crystal; space group; method; result; measured
lithium aluminum ditelluride; P-3m1, #164; PET-OMAD-S (machine-learned potential); "elastic stiffness c44 12.67 GPa; Poisson's ratio from the Hill-averaged bulk and shear moduli 0.311; polycrystalline longitudinal sound velocity 3.689 km s⁻¹; S-wave velocity of the polycrystalline material 1.932 km s⁻¹; Debye characteristic temperature from elastic data 224.7 K"; -
sodium magnesium antimonide (NaMg4Sb3); R-3m, #166; PET-MAD-S 1.6+D3(BJ) (machine-learned potential); "elastic stiffness c44 22.05 GPa; Poisson's ratio from the Hill-averaged bulk and shear moduli 0.210; polycrystalline longitudinal sound velocity 4.137 km s⁻¹; S-wave velocity of the polycrystalline material 2.507 km s⁻¹; Debye characteristic temperature from elastic data 274.3 K"; -
zinc tungsten fluoride (ZnWF6); P312, #149; DFT (LDA); "elastic stiffness c44 45.06 GPa; Poisson's ratio from the Hill-averaged bulk and shear moduli 0.345; polycrystalline longitudinal sound velocity 4.132 km s⁻¹; S-wave velocity of the polycrystalline material 2.009 km s⁻¹; Debye characteristic temperature from elastic data 296.6 K"; -
intermetallic Fe4Ir; I4/m, #87; SevenNet-0 (machine-learned potential); "elastic stiffness c44 110.0 GPa; Poisson's ratio from the Hill-averaged bulk and shear moduli 0.368; polycrystalline longitudinal sound velocity 4.468 km s⁻¹; S-wave velocity of the polycrystalline material 2.042 km s⁻¹; Debye characteristic temperature from elastic data 300.1 K"; -
intermetallic TiPd2Sn; I4/mmm, #139; PET-MAD-S 1.6 (machine-learned potential); "elastic stiffness c44 58.56 GPa; Poisson's ratio from the Hill-averaged bulk and shear moduli 0.391; polycrystalline longitudinal sound velocity 4.325 km s⁻¹; S-wave velocity of the polycrystalline material 1.831 km s⁻¹; Debye characteristic temperature from elastic data 242.0 K"; Debye temperature 237 K (polycrystal, calorimetric, low-temperature specific heat)
SnSiO3; R-3, #148; PET-OMat-S (machine-learned potential); "elastic stiffness c44 9.84 GPa; Poisson's ratio from the Hill-averaged bulk and shear moduli 0.206; polycrystalline longitudinal sound velocity 4.341 km s⁻¹; S-wave velocity of the polycrystalline material 2.643 km s⁻¹; Debye characteristic temperature from elastic data 360.6 K"; -
MoWSi2C4; P3m1, #156; PET-OMat-S (machine-learned potential); "elastic stiffness c44 37.98 GPa; Poisson's ratio from the Hill-averaged bulk and shear moduli 0.350; polycrystalline longitudinal sound velocity 6.710 km s⁻¹; S-wave velocity of the polycrystalline material 3.226 km s⁻¹; Debye characteristic temperature from elastic data 476.9 K"; -
KGaH; R-3m; DFT (PBEsol); "elastic stiffness c44 10.06 GPa; Poisson's ratio from the Hill-averaged bulk and shear moduli 0.216; polycrystalline longitudinal sound velocity 3.743 km s⁻¹; S-wave velocity of the polycrystalline material 2.253 km s⁻¹; Debye characteristic temperature from elastic data 268.4 K"; -
hafnium zirconium niobium nitride (Hf2ZrNbN4); P4mm, #99; PET-OMat-S (machine-learned potential); "elastic stiffness c44 87.56 GPa; Poisson's ratio from the Hill-averaged bulk and shear moduli 0.285; polycrystalline longitudinal sound velocity 6.326 km s⁻¹; S-wave velocity of the polycrystalline material 3.469 km s⁻¹; Debye characteristic temperature from elastic data 507.9 K"; -
La2RuSe; P4/mmm; MACE-MPA-0 (machine-learned potential); "elastic stiffness c44 19.90 GPa; Poisson's ratio from the Hill-averaged bulk and shear moduli 0.340"; -
lead tin selenide (Pb7SnSe8); P4/mmm, #123; DFT (PBEsol); "elastic stiffness c44 17.20 GPa; Poisson's ratio from the Hill-averaged bulk and shear moduli 0.267; polycrystalline longitudinal sound velocity 3.401 km s⁻¹; S-wave velocity of the polycrystalline material 1.917 km s⁻¹; Debye characteristic temperature from elastic data 208.6 K"; -
Rb3SeO4H; P-43m, #215; DFT (LDA); "elastic stiffness c44 17.04 GPa; Poisson's ratio from the Hill-averaged bulk and shear moduli 0.303; polycrystalline longitudinal sound velocity 3.740 km s⁻¹; S-wave velocity of the polycrystalline material 1.988 km s⁻¹; Debye characteristic temperature from elastic data 242.4 K"; -
ZrNbCGa; P-3m1, #164; PET-MAD-S 1.6 (machine-learned potential); "elastic stiffness c44 119.3 GPa; Poisson's ratio from the Hill-averaged bulk and shear moduli 0.233; polycrystalline longitudinal sound velocity 6.371 km s⁻¹; S-wave velocity of the polycrystalline material 3.761 km s⁻¹; Debye characteristic temperature from elastic data 495.8 K"; -
intermetallic CaInAl; P-62m, #189; PET-OMat-S (machine-learned potential); "elastic stiffness c44 32.18 GPa; Poisson's ratio from the Hill-averaged bulk and shear moduli 0.288; polycrystalline longitudinal sound velocity 4.172 km s⁻¹; S-wave velocity of the polycrystalline material 2.275 km s⁻¹; Debye characteristic temperature from elastic data 257.4 K"; -
BeBaAsH; P3m1, #156; MACE-MPA-0 (machine-learned potential); "elastic stiffness c44 45.99 GPa; Poisson's ratio from the Hill-averaged bulk and shear moduli 0.220; polycrystalline longitudinal sound velocity 4.734 km s⁻¹; S-wave velocity of the polycrystalline material 2.836 km s⁻¹; Debye characteristic temperature from elastic data 351.3 K"; -
Cd8S3SeTe4; P3m1, #156; DFT (PBEsol); "elastic stiffness c44 11.84 GPa; Poisson's ratio from the Hill-averaged bulk and shear moduli 0.365; polycrystalline longitudinal sound velocity 3.452 km s⁻¹; S-wave velocity of the polycrystalline material 1.589 km s⁻¹; Debye characteristic temperature from elastic data 172.2 K"; -
intermetallic Ti5Rh; P4/mmm, #123; PET-OMAD-S (machine-learned potential); "elastic stiffness c44 63.50 GPa; Poisson's ratio from the Hill-averaged bulk and shear moduli 0.344; polycrystalline longitudinal sound velocity 5.356 km s⁻¹; S-wave velocity of the polycrystalline material 2.610 km s⁻¹; Debye characteristic temperature from elastic data 348.0 K"; -
magnesium cadmium mercury sulfide (MgCd4Hg3S8); P3m1, #156; PET-MAD-S 1.6+D3(BJ) (machine-learned potential); "elastic stiffness c44 11.36 GPa; Poisson's ratio from the Hill-averaged bulk and shear moduli 0.394; polycrystalline longitudinal sound velocity 3.761 km s⁻¹; S-wave velocity of the polycrystalline material 1.573 km s⁻¹; Debye characteristic temperature from elastic data 181.3 K"; -
lanthanum nickel indium boride (LaNi2In2B); P4/mmm, #123; PET-OMat-S (machine-learned potential); "elastic stiffness c44 60.07 GPa; Poisson's ratio from the Hill-averaged bulk and shear moduli 0.283; polycrystalline longitudinal sound velocity 4.662 km s⁻¹; S-wave velocity of the polycrystalline material 2.566 km s⁻¹; Debye characteristic temperature from elastic data 326.4 K"; -
yttrium scandium aluminum nitride (YSc2AlN4); R3m, #160; DFT (PBEsol); "elastic stiffness c44 132.8 GPa; Poisson's ratio from the Hill-averaged bulk and shear moduli 0.233; polycrystalline longitudinal sound velocity 8.900 km s⁻¹; S-wave velocity of the polycrystalline material 5.254 km s⁻¹; Debye characteristic temperature from elastic data 774.3 K"; -
ZnCd2S2Te; P3m1, #156; BEEF-vdW; "elastic stiffness c44 14.57 GPa; Poisson's ratio from the Hill-averaged bulk and shear moduli 0.340; polycrystalline longitudinal sound velocity 3.674 km s⁻¹; S-wave velocity of the polycrystalline material 1.811 km s⁻¹; Debye characteristic temperature from elastic data 199.8 K"; -
Ga2AsBi; I-42d; DFT (PBEsol); "elastic stiffness c44 38.38 GPa; Poisson's ratio from the Hill-averaged bulk and shear moduli 0.264; polycrystalline longitudinal sound velocity 3.763 km s⁻¹; S-wave velocity of the polycrystalline material 2.132 km s⁻¹; Debye characteristic temperature from elastic data 235.9 K"; -
KTlO; R-3m; rev-vdW-DF2; elastic stiffness c44 9.31 GPa; -
GeTiN2O; I4mm, #107; SevenNet-0 (machine-learned potential); "elastic stiffness c44 25.66 GPa; Poisson's ratio from the Hill-averaged bulk and shear moduli 0.383"; -